[PBE] HfS₂, isolated sheet, in-plane uniaxial ε = +0.75%, ⊥ shortest lattice translation: lowest optical phonon frequency at Γ (imaginary shown as negative) = 139.6 cm-1
[PET-OMat-S (machine-learned potential)] CoNi2B3 (C2/m) (remark: without LO-TO splitting): ω_max(Γ) = 754 cm-1
[SevenNet-l3i5 (machine-learned potential)] Sr₂CaF₆ (Immm, orthorhombic): compression modulus = 74 GPa
[WC] TiGe (P6₃/mmc, hexagonal), wurtzite-type initial configuration (remark: doubtful: it includes the strain energy of another functional's geometry): structural energy difference relative to the P63/mmc form = 0.40 meV/atom
[PBEsol] Sr₂SnZrO₆ (Pmm2, orthorhombic), external pressure of 4 GPa: m_e* = 0.33 mₑ
[WC] B11 TiAu: N(E) within ~0.2 eV of E_F = 0.530 states/eV per atom
[MACE-MPA-0 (machine-learned potential)] Mg₄HfSnO₈ (C2/m, monoclinic): isotropic shear modulus μ (Hill approximation) = 68.04 GPa, Young's modulus E in the Hill approximation = 175.2 GPa, ν (Hill average) = 0.287, isotropic aggregate V_P = 6.650 km s⁻¹, transverse elastic wave velocity in the polycrystal = 3.632 km s⁻¹, Debye temperature (elastic) = 526.5 K
[PBEsol] STAS (Sr₃Al₃Si₂TaO₁₄): m_e* = 0.93 mₑ
[rVV10+U] BaSrZrSnO₆ (Pmmm, orthorhombic): lowest optical phonon frequency at Γ (imaginary shown as negative) = -91.56 cm-1
[PBE] HgZnSeTe (P3m1, trigonal) (remark: without LO-TO splitting): ω_max(Γ) = 193 cm-1
[MACE-MPA-0 (machine-learned potential)] TiO2 (P6222): atomic volume = 20.2 A^3/atom [expt.: TiO2 (P42/mnm): volume = 10.41 Å³/atom (diffraction)]
[PBEsol] CsInO₂ (P6₃/mmc, hexagonal): directional harmonic mean hole mass ⟨1/m_h*⟩⁻¹ = 0.833 mₑ
[PBE] TaNbO5 (I4mm): atomic volume = 19.1 A^3/atom
[PBEsol] ZrSnSe2Te2, sheet, -3% biaxial strain in its plane (remark: doubtful): work function φ = 5.15 eV
[rev-vdW-DF2] In₂Ga₂Se₃Te (P3m1, trigonal), shear strain of +1.5% between the [11̄00] and [0001] directions: total energy per atom referenced to zero strain = 0.180 meV/atom, shearing stress = 0.132 GPa
[Stillinger-Weber (force field)] HgZnS₂ (P6₃mc, hexagonal), shear strain of +6.75% between the [11̄00] and [0001] directions: total energy per atom referenced to zero strain = 7.175 meV/atom, shearing stress = 1.545 GPa
[PET-OMat-S (machine-learned potential)] Ti₃Hf₂C₂N₃ (I4/mmm, tetragonal), +1.6% biaxial strain parallel to (001): atomic volume = 11.2 A^3/atom
[PBE] PtNi₂Si₆ (P3̄m1, trigonal): density = 6.098 g cm⁻³, mean nearest-neighbor separation = 2.368 Å, unit cell dimension a = 3.939 Å, lattice parameter c = 9.746 Å, mean bond length between the Pt site and its 8 nearest neighbours = 2.494 Å
[PBE] LiB4Ge (Pmmm): density = 3.557 g cm⁻³, mean nearest-neighbor separation = 1.992 Å, unit cell dimension a = 3.047 Å, b = 3.641 Å, lattice parameter c = 5.167 Å, mean bond length between the Li site and its 12 nearest neighbours = 2.517 Å
[PBEsol] MoSeS, isolated sheet (remark: doubtful): CBM depth below vacuum = 3.63 eV
[PBEsol] InGaZnO₄ (R3m, rhombohedral), under uniaxial strain of -4.5% in the [0001] direction: m_e* = 0.19 mₑ [expt.: unstrained InGaZnO4 (amorphous): electron mass = 0.34 m_e]
[PBEsol] cubic SrTiO₃, external pressure of 6 GPa (remark: without LO-TO splitting): ω_max(Γ) = 570 cm-1 [expt.: SrTiO3 (cubic perovskite, Pm-3m) at ambient pressure: highest zone-centre phonon = 544 cm⁻¹ (single crystal, 300 K, infrared ellipsometry)]
[PET-OMat-S (machine-learned potential)] RuFeTe₂Se₂ (P2/m, monoclinic), +1.5% biaxial strain parallel to (100): atomic volume = 20.4 A^3/atom
[rigid-ion Morse (force field)] ZrSi3O8 (C2), at 9 GPa (remark: doubtful): atomic volume = 10.1 A^3/atom